DFT results

Task: estimate the DFT-HSE06 result for MgSbS2Cl [C2/m, No. 12].
Answer: Cl–neighbour distance averaged over the 2 closest atoms 2.504 Å

Q: What does PET-OMAD-S (machine-learned potential) give for AuCuHgSnS4 [I-4, No. 82]?
A: The volume is 22.2 Å^3/atom.

Task: estimate the DFT-HSE06 result for Ta9Sn2Pb [C2/m, No. 12].
Answer: lowest zone-centre optic mode frequency (negative when imaginary) -28.20 cm^-1

Task: estimate the DFT-r2SCAN result for RbCdInBr6 [P312, No. 149] (keeping the RbCdInCl6 lattice).
Answer: total (electronic + ionic) dielectric constant 6.8

Q: What does AM05 give for Zn3BN3 [P4/mmm, No. 123]?
A: The average DOS within approximately ±0.2 eV of the Fermi level is 0.066 states/eV per atom.

Task: estimate the r²SCAN+rVV10 result for HfZrPtS6 [Cm, No. 8].
Answer: E_form -1.37 eV per atom

Task: estimate the PET-OMat-S (machine-learned potential) result for YAuAg [Cmcm, No. 63].
Answer: B0 82 GPa

Q: What does DFT-PBEsol give for MgCd2Zn3Se6 [Pmm2, No. 25]?
A: The average electron effective mass is 0.10 m0.

Q: What does DFT-PBEsol give for CaBiO3 [R3, No. 146]?
A: The E_form is -1.93 eV per atom.

Task: estimate the DFT-r2SCAN result for CrIr3 [Pm-3m] (+1.5% biaxial strain in the (110) plane, other dimensions held).
Answer: lowest zone-centre optic mode frequency (negative when imaginary) 116.9 cm^-1

Q: What does DFT-PBEsol give for trigonal BaSi2 [P-3m1]?
A: The average DOS within approximately ±0.2 eV of the Fermi level is 0.381 states/eV per atom, the avg. Fermi velocity vF is 5.747 10⁵ m/s, the ħω_p (directional average) is 4.140 eV, the bare in-plane plasma frequency ωp,ab is 4.412 eV, the bare c-axis plasma frequency ωp,c is 3.533 eV and the direction-averaged ρλ is 19.78 10⁻¹⁶ Ω m².

Task: estimate the HSEsol result for TiPtAl2 [P4/mmm, No. 123].
Answer: average DOS within approximately ±0.2 eV of the Fermi level 0.283 states/eV per atom and avg. Fermi velocity vF 4.971 10⁵ m/s

Task: estimate the DFT-HSE06 result for Cd9InSb2 [P-3m1, No. 164].
Answer: E_form 0.04 eV per atom

Task: estimate the DFT-HSE06 result for Mg3Cd3Se5Te [P3m1, No. 156] (-0.8% strain applied along the [0001] axis).
Answer: a-axis lattice constant 4.350 Å, c-axis lattice parameter 20.93 Å, volumetric mass density 4.514 g/cm3, average distance from each atom to its closest neighbor 2.619 Å, shortest bond length from Se to its first coordination sphere 2.572 Å and longest Se–neighbour distance in the first coordination sphere 2.660 Å

Q: What does DFT-r2SCAN give for BaPbF6 [R-3, No. 148] (sheared by +2.25% between the [1-100] and [0001] axes)?
A: The total energy per atom referenced to zero strain is 0.369 meV atom⁻¹ and the shear component of the stress tensor is 0.351 GPa.

Task: estimate the DFT-HSE06 result for InAl2PAs2 [Imm2, No. 44] (pressurized to 2 GPa).
Answer: calculated band gap Eg 2.17 eV

Q: What does DFT-HSE06 give for SrAlPt2Ga4 [Amm2, No. 38] (remark: doubtful: it includes the strain energy of another functional's geometry)?
A: The E_form is -0.60 eV per atom.

Q: What does DFT-r2SCAN give for Al4Pt2GaGe [P-6m2, No. 187]?
A: The volume is 16.4 Å^3/atom.

Experimentally, unstrained ZnSnAs2 (I-42d) has a volume of 25.04 Å³/atom (diffraction).
Q: What does DFT-r2SCAN give for chalcopyrite ZnSnAs2 ((001) biaxial strain, ε = -1%)?
A: The volume is 25.0 Å^3/atom.

Q: What does PET-OMAD-S (machine-learned potential) give for CsRb5Au2Br4 [C2/m, No. 12] ((001) biaxial strain, ε = -1.5%)?
A: The volume is 40.7 Å^3/atom.

Q: What does DFT-PBEsol give for NbNi3 [P6_3/mmc, No. 194]?
A: The lowest zone-centre optic mode frequency (negative when imaginary) is 116.1 cm^-1, the basal-plane ρe-ph at 300 K is 22.97 uOhm cm, the phonon-limited electrical resistivity ρc at 300 K is 31.75 uOhm cm, the electron-phonon coupling strength λ is 0.276 and the electron mean free path at 300 K is 8.544 nm.

Q: What does DFT-PBEsol give for SiSSe [I212121]?
A: The elastic-constant Debye temperature TD is 264.4 K.

As measured, Ni2Si (orthorhombic, Pnma) has a formation enthalpy of -34.1 kcal/mol (298 K).
Q: What does DFT-r2SCAN give for Ni2Si [Fm-3m, No. 225]?
A: The E_form is -0.39 eV per atom.

Q: What does DFT-PBEsol give for IrRhZnAl [F-43m]?
A: The C44 is 127.4 GPa, the Voigt-Reuss-Hill Poisson ratio ν_VRH is 0.289, the longitudinal acoustic velocity (polycrystalline average) is 5.547 km s⁻¹, the vt (polycrystal) is 3.020 km s⁻¹ and the elastic-constant Debye temperature TD is 424.1 K.